DFT results

DFT (LDA) gives zinc-blende HfC (F-43m) (at 8 GPa) a calculated E_g of 0.23 eV.
DFT (LDA) gives rhombohedral Pb1 Sn1 (R3̄m) (biaxially strained by +1.5% in the (101̄0) plane) a calculated E_g of 0.00 eV.
PBE+D3(BJ) predicts that orthorhombic Bi1 I2 Sb1 Se2 (Pmn2₁) has a calculated E_g of 1.35 eV.
DFT-r2SCAN gives trigonal Al1 As1 In1 Sb1 (P3m1) a calculated E_g of 0.00 eV.
DFT-r2SCAN gives rhombohedral Au3 Mg2 Zn1 (R3̄m) a calculated E_g of 0.00 eV.
PBE0 predicts that SiGe7 (P3m1) has a calculated E_g of 1.43 eV.
DFT-PBEsol predicts that orthorhombic lutetium tantalate (Imm2) has a calculated E_g of 2.27 eV.
DFT-PBE gives a sheet of Ge4NH4I a calculated E_g of 1.27 eV.
DFT-PBE gives tetragonal As1 In4 P2 Sb1 (P4̄m2) a calculated E_g of 0.00 eV.
DFT-PBEsol predicts that cubic In3 Lu1 (Pm3̄m) has a calculated E_g of 0.00 eV. As measured, it has a band gap of 0 eV (a metal, no gap).
DFT-PBE gives La2Ni4Zn3Ge3 (P6/mmm) (-1.2% biaxial strain in the (0001) plane) a calculated E_g of 0.00 eV.
DFT-PBEsol gives TaVO5 (Pm) a calculated E_g of 0.84 eV.
PBE+rVV10L gives SnGe (P3m1) a calculated E_g of 0.00 eV.
DFT-PBEsol predicts that Hf2GeSiO8 (I-4) (+3% uniaxial strain along [100]) has a calculated E_g of 4.33 eV.
r2SCAN+rVV10 predicts that alpha-PbO (P4/nmm) has a calculated E_g of 1.48 eV. Experimentally, it has a band gap of 1.9 eV (litharge (α, tetragonal)).
DFT-HSE06 gives hexagonal Ge1 Si1 (P6̄m2) (biaxially strained by -0.5% in the (101̄0) plane) a calculated E_g of 0.93 eV. In the lab, Si0.5Ge0.5 (alloy, amorphous) shows an optical gap of 1.45 eV (film, hydrogenated a-Si,Ge:H, about 50 at.% Ge, glow discharge, Tauc plot).